DFT results

* HfPd (P21/m): r²SCAN+SOC (remark: doubtful: it includes the strain energy of another functional's geometry) formation enthalpy -0.69 eV atom⁻¹ [measured: HfPd (Cmcm): formation enthalpy -134.8 kJ/mol (high-temperature mixing calorimetry at 1400 K)]
* HfWPt4 (Pmmm): DFT (r2SCAN) formation enthalpy -0.69 eV atom⁻¹
* CaHgBr2 (R-3m): DFT (LDA) formation enthalpy -1.60 eV atom⁻¹
* ScZn2SbS5O (P1): r²SCAN+rVV10 formation enthalpy -1.10 eV atom⁻¹
* InGa2AlN2As2 (Cm): DFT (r2SCAN) formation enthalpy -0.39 eV atom⁻¹
* Zr3PdZn2 (P4mm): DFT (r2SCAN) formation enthalpy -0.39 eV atom⁻¹
* CoIn4 (I4/mmm): DFT (LDA) formation enthalpy 0.06 eV atom⁻¹
* K3PSe3S (Cm): DFT (r2SCAN) formation enthalpy -1.03 eV atom⁻¹
* Li2BaMg2Si2 (R-3m): DFT (r2SCAN) formation enthalpy -0.37 eV atom⁻¹
* Hg4MgS4Se (R3m): r²SCAN+rVV10 formation enthalpy -0.50 eV atom⁻¹
* Hg2Zn3S2Te3 (Imm2): DFT (LDA) formation enthalpy -0.34 eV atom⁻¹
* InAl3PSb3 (R3m): hybrid DFT (HSE06) formation enthalpy -0.31 eV atom⁻¹